Simulation summary

## MgMnO2 (space group R-3m, #166)
PBE results
remark: not the ground state
lowest q = 0 optical phonon frequency ν_opt (minus sign if imaginary): 146.7 cm⁻¹

## Mg7La (space group P4/mmm), -2% biaxial strain in the (001) plane
PBEsol results
computed bandgap: 0.0 eV

## La2ScAlO6 (space group P4/mmm, #123), external pressure of 5 GPa
PBEsol results
computed E_g (direct): 2.816 eV

## h-barium titanate
rigid-ion Morse (force field) results
lowest q = 0 optical phonon frequency ν_opt (minus sign if imaginary): 69.04 cm⁻¹

## Ti3NiSi4 (space group Pm, #6), +1.5% isotropic strain within the (001) plane
AM05 results
density of states N(E) averaged over approximately E_F ± 0.2 eV: 0.493 states/eV per atom

## Mo2Si3C5 (space group P3m1, #156)
MACE-MPA-0 (machine-learned potential) results
C44: 71.46 GPa

## Fe2Pt3Ni3 (space group P4mm, #99), +1% isotropic strain within the (001) plane
PBEsol results
density of states N(E) averaged over approximately E_F ± 0.2 eV: 0.932 states/eV per atom
spin polarization ratio near the Fermi energy: -54.48 %
highest spin moment of any atom: 3.043 Bohr magnetons
strain energy per atom: 2.156 meV/atom
⟨σ_∥⟩ (tension positive): 2.746 GPa

## η-AuSn4 (space group Ccce, #68), -3.6% biaxial (100) strain at constant perpendicular cell length
PBE results
computed bandgap: 0.0 eV

## NbWO4 (space group Cmmm, #65)
PBE results
cell volume per atom: 12 Å^3/atom

## Ti6VC2N5 (space group R3m, #160)
PBEsol results
cell volume per atom: 9 Å^3/atom

## AlSb (space group F-43m), -0.8% uniaxial strain along [110]
PET-MAD-S 1.6 (machine-learned potential) results
remark: without LO-TO splitting
highest phonon wavenumber at q = 0 (without LO–TO splitting): 307 cm⁻¹
expt.: unstrained AlSb (F-43m): highest zone-centre phonon 319 cm⁻¹ (infrared reststrahlen reflectivity)

## LaPbP (space group P-6m2)
PBE results
cell volume per atom: 28 Å^3/atom